First-principles data

[mBEEF] Cr1 Ni2 Rh1 in F222, +1.2% equibiaxial strain in (001): density of states within about 0.4 eV of the Fermi energy = 1.000 states/eV per atom, spin polarization near EF = -17.83 %, maximum atom-resolved spin moment = 2.988 Bohr magnetons
[PBEsol] Ga5 Ru1 U1 in P4/mmm, +0.8% uniaxial deformation along [001]: density of states within about 0.4 eV of the Fermi energy = 0.845 states/eV per atom, maximum atom-resolved spin moment = 1.649 Bohr magnetons, energy relative to the unstrained structure = 0.405 meV atom⁻¹, uniaxial stress σ (positive in tension) = 0.880 GPa
[r2SCAN] Ge2 O12 Y5 in C2/m: density of states within about 0.4 eV of the Fermi energy = 0.642 states/eV per atom
[AM05] Ge1 Pt1 Zr1 in Pnma: density of states within about 0.4 eV of the Fermi energy = 0.296 states/eV per atom
[PBEsol] LaCoAl4 in Cmcm: density of states within about 0.4 eV of the Fermi energy = 0.461 states/eV per atom
[PBEsol+U] Gd1 Sb2 in P4/nmm: density of states within about 0.4 eV of the Fermi energy = 0.593 states/eV per atom, maximum atom-resolved spin moment = 6.925 Bohr magnetons
[LDA] Cu3AuAg2Zn8 in Pm, at 2.5 GPa (remark: doubtful: the cell's symmetry or starting geometry may have kept it from a lower structure): density of states within about 0.4 eV of the Fermi energy = 0.226 states/eV per atom
[r2SCAN] Ti2Co3NiAl10 in Amm2: density of states within about 0.4 eV of the Fermi energy = 0.416 states/eV per atom
[r2SCAN] Ti6Fe5Al in Immm: density of states within about 0.4 eV of the Fermi energy = 0.748 states/eV per atom
[LDA] tin ditelluride in Fd-3m: density of states within about 0.4 eV of the Fermi energy = 0.655 states/eV per atom
[PBEsol] Mg2 Rh4 Si3 Sn1 Y2 in C2/m: density of states within about 0.4 eV of the Fermi energy = 0.467 states/eV per atom, energy per atom referenced to the Cm atomic arrangement = 9.929 meV atom⁻¹
[r2SCAN] manganese silicon telluride in P-31c, pressurized to 1.5 GPa (remark: not the ground state): density of states within about 0.4 eV of the Fermi energy = 0.337 states/eV per atom, spin polarization near EF = 15.52 %, maximum atom-resolved spin moment = 4.211 Bohr magnetons [observed: Mn3Si2Te6 (P-31c) at ambient pressure: ordered moment = 4.2 μB (single crystal, for Mn, 4 K, single-crystal neutron diffraction)]
[SCAN] Ru2CoNiAl4 in Immm: density of states within about 0.4 eV of the Fermi energy = 0.318 states/eV per atom
[r²SCAN+D3(BJ)] Hf2Sn3Te10 in P-3m1, +2% biaxial strain in the (0001) plane: density of states within about 0.4 eV of the Fermi energy = 0.286 states/eV per atom, energy relative to the unstrained structure = 6.026 meV atom⁻¹, mean in-plane stress σ∥ (positive = tensile) = 1.484 GPa
[mBEEF] O4 Sr1 Ti2 in Cmcm, same cell size and shape as CaTi2O4: density of states within about 0.4 eV of the Fermi energy = 0.382 states/eV per atom
[PBEsol] Mg1 Nb2 Pt9 in P4/mmm: density of states within about 0.4 eV of the Fermi energy = 0.539 states/eV per atom
[PBEsol] N2 Se1 Zn4 in Cmcm: density of states within about 0.4 eV of the Fermi energy = 0.090 states/eV per atom
[WC] C1 Ge3 Si2 in P3m1, pressurized to 8 GPa: density of states within about 0.4 eV of the Fermi energy = 0.137 states/eV per atom
[mBEEF] ordered Ga2Te0.75Se0.25 in Amm2: density of states within about 0.4 eV of the Fermi energy = 0.287 states/eV per atom
[r²SCAN+rVV10] W3C in Pnma: density of states within about 0.4 eV of the Fermi energy = 0.391 states/eV per atom
[HSEsol] Nb1 V10 W1 in C2/m, chemically ordered, Immm: density of states within about 0.4 eV of the Fermi energy = 1.159 states/eV per atom
[r2SCAN] Cu2 Hf5 Pt2 Zr3 in Cm, pressurized to 6 GPa: density of states within about 0.4 eV of the Fermi energy = 0.609 states/eV per atom
[LDA] FeF3 in Pm-3m, spins parallel: density of states within about 0.4 eV of the Fermi energy = 0.528 states/eV per atom, spin polarization near EF = -45.73 %, maximum atom-resolved spin moment = 3.225 Bohr magnetons [observed: FeF3 (pyrochlore, Fd-3m): ordered moment = 3.32 μB (for Fe, neutron diffraction)]
[SOGGA] ZrRuSi in Pnma: density of states within about 0.4 eV of the Fermi energy = 0.542 states/eV per atom
[r2SCAN] Mg2 Pd9 Sc1 in R-3m, pressurized to 12 GPa: density of states within about 0.4 eV of the Fermi energy = 0.571 states/eV per atom
[r²SCAN+D3(BJ)-ATM] Nb5Si3 in I4/mcm: density of states within about 0.4 eV of the Fermi energy = 0.391 states/eV per atom
[mBEEF] Ge3 Pb1 Si4 Y6 in P1, -4.5% equibiaxial strain in (001): density of states within about 0.4 eV of the Fermi energy = 0.388 states/eV per atom
[r2SCAN] Ag8 In5 Ni1 in Amm2, -0.5% equibiaxial strain in (001): density of states within about 0.4 eV of the Fermi energy = 0.324 states/eV per atom, energy relative to the unstrained structure = 0.365 meV atom⁻¹, mean in-plane stress σ∥ (positive = tensile) = -0.677 GPa
[PBEsol] Au6 Ti1 Y1 in P1, P1 site ordering, fraction of unlike pairs = 67%: density of states within about 0.4 eV of the Fermi energy = 0.511 states/eV per atom, energy per atom referenced to the Pmm2 atomic arrangement = 6.223 meV atom⁻¹
[HSEsol] ordered Co2Si0.5Ge0.5 in Pmc21 (remark: doubtful: the cell isn't fully relaxed): density of states within about 0.4 eV of the Fermi energy = 0.190 states/eV per atom, spin polarization near EF = 6.50 %, maximum atom-resolved spin moment = 1.861 Bohr magnetons
[r2SCAN] Al1 Co1 O6 Sr1 in P-31c (remark: doubtful: two programs disagree under PBEsol): density of states within about 0.4 eV of the Fermi energy = 0.504 states/eV per atom, spin polarization near EF = -99.77 %, maximum atom-resolved spin moment = 1.402 Bohr magnetons
[HSE06] Au8 Cu2 Mn1 in C2/m: density of states within about 0.4 eV of the Fermi energy = 0.243 states/eV per atom, spin polarization near EF = -2.22 %, maximum atom-resolved spin moment = 4.536 Bohr magnetons